| formula | symmetry | system | measured | theory | remark | result |
|---|---|---|---|---|---|---|
| CsCrO3F | Cc | - | - | HSE06+D3 | - | calculated band gap Eg 4.60 eV |
| CuSe₃Br | Pmna, orthorhombic | - | volume 24.80 Å³/atom (diffraction) | r2SCAN+rVV10 | - | cell volume per atom 24.9 Å3/atom |
| SrCaGe | Pnma, orthorhombic | - | - | r²SCAN | - | ΔEf -0.73 eV/atom |
| wurtzite CdS | P63mc | - | - | DD-RSH-CAM with spin-orbit coupling | - | offset of the lowest direct gap above the band gap calculated with DD-RSH-CAM 0.00 eV |
| BaTe2O6 | Cmcm | - | - | DD-r2SCANH with spin-orbit coupling | - | calculated band gap Eg 4.34 eV |
| HoNiCu₄ | P6̄m2, hexagonal | wavelength: 555, thickness: 200 | - | PBEsol, for the best-conducting or the mean polarisation | above a zero of ε1 at 7.04 eV that is too damped to count | lowest plasmon resonance energy (max-conductivity or avg. polarization) 12.68 eV |
| CaHgO₂ | R3̄m, rhombohedral | - | - | r2SCANh | without LO-TO splitting | highest optical phonon frequency at Γ 681 cm⁻¹ |
| Nb4BeC2 | Cmcm | - | - | r²SCAN | - | ΔEf -0.55 eV/atom |
| SnN2 | Pa-3 | - | - | r²SCAN | - | theoretical density 7.40 g/cm³; E_hull (compound itself excluded from the hull) 358 meV/atom; cohesive energy 3.93 eV/atom |
| Ca₂HfO₄ | Pbca, orthorhombic | (001) surface | - | r²SCAN | - | ionisation energy 4.83 eV |
| LiBeSb | P6₃mc, hexagonal | - | - | HSE06, on the structure from r2SCAN, of the electrons alone, at long wavelengths | - | HSE06 refractive index 3.393; HSE06 birefringence 0.110 |
| Na₃AlAs₂ | Ibam, orthorhombic | - | - | HSEsol | without LO-TO splitting | highest optical phonon frequency at Γ 369 cm⁻¹ |